First-principles data

## hafnium silicate (I4_1/amd), (110) surface plane, 4.7 Å thick film
DFT-PBEsol results
valence band maximum below the vacuum level: 7.86 eV

## TaVO5 (P2_1/m), (010) surface plane, 7.4 Å thick film
DFT-PBEsol results
valence band maximum below the vacuum level: 6.63 eV

## Bi2Sb2Se3STe2 (Pm), isolated sheet, number of layers: 1
PBE+D3(BJ) results
remark: doubtful
valence band maximum below the vacuum level: 5.61 eV

## GaNbO4 (C2/m), (100) surface, 11.9 Å film
DFT (LDA) results
valence band maximum below the vacuum level: 7.94 eV

## Ag2HgSiTe4 (I-42m), (100) surface plane, 9.3 Å thick film
DFT (LDA) results
valence band maximum below the vacuum level: 5.34 eV

## Al2CTe (R3m), (11-20) surface, 3.6 Å film
DFT-PBEsol results
valence band maximum below the vacuum level: 5.05 eV

## In2GaAl2As5 (Cm), (010) surface, 6.2 Å film
DFT-PBEsol results
valence band maximum below the vacuum level: 5.13 eV

## In2AlAs2Sb (Imm2), (010) surface, 8.6 Å film
PBE+D3 results
valence band maximum below the vacuum level: 4.56 eV

## ferroelectric sodium nitrite, (100) surface plane, 8.9 Å thick film
DFT-r2SCAN results
valence band maximum below the vacuum level: 5.71 eV

## cadmium selenide, slab cut parallel to the (10-10) plane, about 11 Å thick, with tellurium in place of the outermost selenium
DFT-r2SCAN results
valence band maximum below the vacuum level: 5.28 eV

## WS2 (P63/mmc), sheet, 5 layers
HSE06@PBE results
valence band maximum below the vacuum level: 5.24 eV
expt.: WS2 (R3m): ionisation energy = 5.74 eV (film, 1 layer)

## Pb3SnO4 (Pm), isolated sheet, number of layers: 1
rev-vdW-DF2 results
remark: doubtful
valence band maximum below the vacuum level: 5.15 eV

## Ga5P3As2 (R3m), (11-20) surface plane, 7.9 Å thick film
r2SCAN+D4 results
valence band maximum below the vacuum level: 5.45 eV

## Mg3ZnO4 (P4/mmm), (110) surface plane, 10.6 Å thick film
PBE+D3(BJ) results
valence band maximum below the vacuum level: 4.81 eV

## Sc2GaN3 (Immm), (010) surface plane, 8.9 Å thick film
revTPSS results
valence band maximum below the vacuum level: 3.94 eV

## Li4SrP2 (R-3m), (10-10) surface plane, 6.1 Å thick film
DFT-PBE results
valence band maximum below the vacuum level: 2.96 eV

## Ga2AsSb (P3m1), (11-20) surface plane, 6.2 Å thick film
DFT-r2SCAN results
valence band maximum below the vacuum level: 5.24 eV

## CdI2-type hafnium disulfide, isolated sheet, 3L
optB88-vdW results
valence band maximum below the vacuum level: 6.56 eV

## SnSi5 (I-4m2), (100) surface plane, d_slab = 5.9 Å, hydrogen termination
DFT-PBEsol results
valence band maximum below the vacuum level: 4.55 eV

## rutile germania, (100) surface plane, 8.8 Å thick film
TPSS results
valence band maximum below the vacuum level: 8.53 eV

## BaCd2Sb2 (P-3m1), (10-11) surface plane, 3.7 Å thick film
DFT-PBEsol results
valence band maximum below the vacuum level: 3.96 eV

## SrCaTe2 (P4/mmm), (110) surface plane, 16.2 Å thick film
PBEsol+D3(BJ) results
valence band maximum below the vacuum level: 4.35 eV

## GeSiN2O (Cc), (010) surface, 5.6 Å film
DFT (LDA) results
valence band maximum below the vacuum level: 6.61 eV

## GeP (C2/m), sheet, 2 layers
PBE+D3 results
valence band maximum below the vacuum level: 5.13 eV